r2SCAN with independent particles and HSE06's gap, at 589 nm gives dolomite-type MgSn(BO3)2 a birefringence Δn at 589 nm for a photon energy below the direct gap of 0.083 and an index of refraction at λ = 589 nm (if hν is below the direct bandgap) of 1.76. r²SCAN gives tetragonal Zr2Co2Pb (P4/mbm) a mass density of 9.40 g/cm^3, an energy relative to competing phases of 37 meV atom⁻¹, a cohesive energy of 4.97 eV/atom and a DOS at the Fermi level of 0.27 per eV per atom. AMSET without the carriers' screening of phonons (r2SCAN's bands fitted to HSE06's, with spin-orbit coupling) predicts that chalcopyrite-type ZnSnP2 has an AMSET-calculated hole mobility μh at 900 K of 51 cm²/(V s), an AMSET-calculated p-type power factor maximized over carrier concentration at 900 K of 67.2 μW/(cm K²), a p-type Seebeck coefficient S (10¹⁹ cm⁻³, 900 K, AMSET) of 482 μV/K, a peak p-type ZT at 900 K with an assumed lattice thermal conductivity of 2.10, an AMSET-calculated p-type mobility at 900 K along the axis with the second-highest mobility of 52 cm²/(V s) and an intrinsic hole–polar-phonon scattering rate at 900 K of 60.8 per ps. r2SCAN+rVV10 gives rhombohedral Ca3Al2O6 (R-3) an average volume per atom of 13.6 Å³ per atom. In experiments on Ca3Al2O6 (Pm-3m), the volume is 13.43 Å³/atom (diffraction).